Compound & Symmetry & Case & Functional & Remark & Result & observed \\
\hline
InS & Pnnm & -4.5% biaxial strain in the (010) plane, other dimensions held & DFT (PBEsol) & - & energy relative to the unstrained cell 24.76 meV/atom; mean in-plane stress, positive in tension -4.295 GPa & - \\
PdPt$_5$Ag$_2$ & No. 71 & +0.8% axial strain in the [001] direction & PET-OMat-S (machine-learned potential) & - & energy relative to the unstrained cell 0.350 meV/atom; uniaxial stress, positive in tension 0.882 GPa & - \\
IrGa$_2$ & No. 225 & - & r2SCAN meta-GGA & - & density of states within about 0.2 eV of the Fermi level 0.410 states/eV per atom; mean Fermi velocity 9.089 10⁵ m/s; shear modulus (Hill average) 26.98 GPa; Young's modulus (Hill average) 76.47 GPa; elastic constant C11 181.6 GPa; elastic constant C12 140.5 GPa & - \\
Hg2AsI2 & P-1 & on the lattice of Hg2SbI2 & PET-OMat-S+D3(BJ) (machine-learned potential) & without LO-TO splitting & top optical phonon 225 cm⁻¹ & - \\
Pb$_2$CdSnSe$_4$ & No. 160 & +1.6% strain along the [0001] axis, no transverse cell relaxation & DD-PBE0 & - & computed band gap 0.6 eV & - \\
Ca$_6$ZrSe$_8$ & No. 225 & -2.25% (001) biaxial strain & HSE06 hybrid DFT & - & computed smallest direct gap 2.477 eV; energy relative to the unstrained cell 10.11 meV/atom; mean in-plane stress, positive in tension -2.777 GPa & - \\
TiNbCN & No. 11 & - & HSE06 hybrid DFT & - & density of states within about 0.2 eV of the Fermi level 0.262 states/eV per atom & - \\
PbGeTe$_4$ & No. 97 & +1% (001) biaxial strain & HSE06 hybrid DFT & - & computed band gap 0.0 eV & - \\
K$_2$CaCd$_2$Te$_4$ & No. 12 & - & MACE-MPA-0 (machine-learned potential) & - & volume 36 Å³ per atom & - \\
ScGaAlN$_3$ & No. 107 & -0.8% axial strain in the [001] direction & r2SCAN meta-GGA & - & energy relative to the unstrained cell 0.582 meV/atom; uniaxial stress, positive in tension -2.250 GPa & - \\
strontium metavanadate & No. 12 & +2.4% (010) biaxial strain & r2SCAN0 & - & computed band gap 5.2 eV & - \\
ZnGa$_4$P$_4$S & No. 160 & ε$_{biax}$ = +1.5% in the (11$\bar{2}$0) plane, all other strains zero & HSE12 & - & computed band gap 2.5 eV & - \\
ZrMoC$_2$ & No. 194 & - & HSE12+SOC & - & volume 11 Å³ per atom & - \\
CdIn$_2$GeSbAs$_3$ & No. 8 & - & r2SCAN meta-GGA & - & volume 28 Å³ per atom & - \\
SrBi$_2$HfO$_6$ & No. 146 & at 9 GPa & HSE06 hybrid DFT & without LO-TO splitting & top optical phonon 673 cm⁻¹ & - \\
BaCaMg & No. 107 & -1% (110) biaxial strain & HSE06 hybrid DFT & - & computed band gap 0.0 eV & - \\
Sn$_2$AsPS$_6$ & No. 146 & - & r2SCAN+rVV10 & - & density 3.576 g/cm³; mean distance to the nearest neighbour 2.260 Å; lattice constant a 6.646 Å; lattice constant c 19.51 Å; mean distance from P to its 4 nearest neighbours 2.100 Å; mean distance from As to its 4 nearest neighbours 2.217 Å & - \\
Hf$_2$TaRu & No. 123 & - & WC & - & density of states within about 0.2 eV of the Fermi level 0.893 states/eV per atom; mean Fermi velocity 4.299 10⁵ m/s & - \\
Li$_3$LaSb$_2$ & No. 164 & - & LDA (VWN) & - & computed band gap 0.2 eV & - \\
cotunnite hafnium oxide & - & - & DFT (PBEsol) & - & lowest optical phonon at the zone centre (negative if imaginary) 83.17 cm⁻¹; mean electronic relative permittivity 5.782; long-wavelength refractive index (mean over directions) 2.405 & HfO2 (phase not stated): electronic permittivity 4 (from refractive index squared), refractive index 2.08 (at 600 nm, 298 K) \\
Au7Pt & Fm-3m & - & PET-OMAD-S (machine-learned potential) & - & shear modulus (Hill average) 24.37 GPa; Young's modulus (Hill average) 69.89 GPa; elastic constant C11 196.8 GPa; elastic constant C12 166.2 GPa; elastic constant C44 33.28 GPa; Poisson's ratio (Hill average) 0.434 & - \\
InGaBi$_2$ & No. 122 & - & HSE06 hybrid DFT & - & density of states within about 0.2 eV of the Fermi level 0.024 states/eV per atom & - \\
YHBr$_2$ & No. 194 & -1.2% (0001) biaxial strain & rVV10 & - & volume 22 Å³ per atom & - \\
MgLa$_2$ & No. 15 & - & optB88-vdW & - & density of states within about 0.2 eV of the Fermi level 1.085 states/eV per atom & - \\
MgZnSiO$_4$ & No. 36 & - & r2SCAN+D4 & - & volume 9 Å³ per atom & - \\
Zr$_2$Zn & No. 139 & - & OFR2 & - & energy of formation -0.2 eV per atom & - \\
Tl$_2$CdF$_4$ & No. 139 & - & r2SCAN meta-GGA & - & lowest optical phonon at the zone centre (negative if imaginary) -44.37 cm⁻¹; mean electronic relative permittivity 3.219; long-wavelength refractive index (mean over directions) 1.794; birefringence (extraordinary less ordinary index) 0.051 & - \\
AgCuIn$_2$Te$_4$ & No. 82 & - & DFT (PBEsol) & without LO-TO splitting & top optical phonon 172 cm⁻¹ & - \\
SrHSI & No. 186 & - & r2SCAN meta-GGA & - & energy of formation -1.5 eV per atom & - \\
KRhSSe & No. 160 & - & DFT-LDA & - & hole mass (harmonic mean over directions) 1.291 m_e & - \\
NaCuS & P63/mmc & - & DFT-LDA & without LO-TO splitting & top optical phonon 297 cm⁻¹ & - \\
silver aluminate & No. 156 & - & MACE-MPA-0+D3(BJ) (machine-learned potential) & without LO-TO splitting & top optical phonon 649 cm⁻¹ & AgAlO2 (3-layer polytype, R-3m): highest zone-centre phonon 711 cm⁻¹ (powder, Raman) \\